With PET-OMAD-S (machine-learned potential), we obtain for Mo4Te3 [R-3m] (-0.8% biaxial strain in the (0001) plane) a cell volume per atom of 18.7 Å^3/atom.
Calculations on Zn2SnSiN4 [Pc] with LAK yield a me* of 0.22 m_0.
With r²SCAN, we obtain for Ge2SiN4 [Cc] (strained +1.12% in shear between [010] and [001]) a calculated VBM–CBM gap of 3.15 eV.
With PBE+D3(BJ), we obtain for SnS2 [P4_2/nmc] (remark: doubtful) a static k value of 11.6. As measured, SnS2 (P-3m1) has a static permittivity of 6.2 (along c).
Calculations on RbYAl8 [C2/m] (+1.5% (010) biaxial strain, out-of-plane dimension fixed) with DFT-LDA (remark: doubtful) yield an average DOS within approximately ±0.2 eV of the Fermi level of 0.287 states/eV per atom.
Calculations on a 2D form of ordered SiAs0.5P0.5 (biaxially strained in plane by +4%) with HSE yield a calculated VBM–CBM gap of 2.14 eV.
With PET-MAD-S 1.6 (machine-learned potential), we obtain for Ba2ZrTiO6 [P4mm] (uniaxial ε_[100] = +2%, ε⊥ = 0) (remark: without LO-TO splitting) a highest-frequency Γ mode without LO–TO splitting of 715 cm^-1.
With r²SCAN, we obtain for MgTa2O6 [Cmmm] (remark: doubtful: it includes the strain energy of another functional's geometry) a total-energy difference E − E(ordered P42/mnm) of 52.77 meV/atom.
Calculations on LiErSe2 [R-3m] (biaxially strained by -1.2% in the (0001) plane) with r²SCAN yield a largest atomic spin magnetic moment of 2.965 μB.
With GGA-PBEsol, we obtain for Pt3Zn3In2 [Pmm2] (remark: doubtful) a c-axis length of 5.307 angstrom.
Calculations on Ru4Ge3Si [R3] with PET-OMat-S (machine-learned potential) yield a c44 of 62.99 GPa, a VRH Poisson's ratio of 0.312, a longitudinal wave velocity of the polycrystalline aggregate of 5.359 km/s, a transverse acoustic velocity vT in polycrystalline form of 2.804 km/s and an elastic Debye temperature θD of 384.7 K.
Calculations on B1 MgSe with DFT-LDA yield an average high-frequency dielectric constant of 6.641, an orientationally averaged refractive index in the long-wavelength limit of 2.577 and a birefringence n∥ − n⊥ relative to the optic axis of 0.000. Experiment gives MgSe (Fm-3m) an electronic permittivity of 5.9 (rock salt) and a refractive index of 2.44 (rock salt, at 589 nm).
Calculations on CdZnSeTe [R3m] with GGA-PBEsol yield a length of lattice vector a of 4.300 angstrom, a c-axis length of 21.02 angstrom, a density of 5.687 g/cm3 and a ⟨dNN⟩ of 2.537 angstrom.
With DFT-LDA, we obtain for YScNi2Ga10 [Pmmm] (strained +1.5% in shear between [100] and [001]) an average DOS within approximately ±0.4 eV of the Fermi level of 0.359 states/eV per atom, a strain energy Es of 0.386 meV/atom and a τ of 0.617 GPa.
Calculations on Zr2GeSiS2 [P-4m2] (-1.6% biaxial strain in the (001) plane) with PET-OMat-S (machine-learned potential) yield a lowest ω_opt(Γ) (< 0 if imaginary) of 128.9 cm^-1.
Calculations on NaLiTaNbO6 [C2] (biaxially strained by -1% in the (100) plane) with GGA-PBE (remark: doubtful) yield a me* of 3.17 m_0.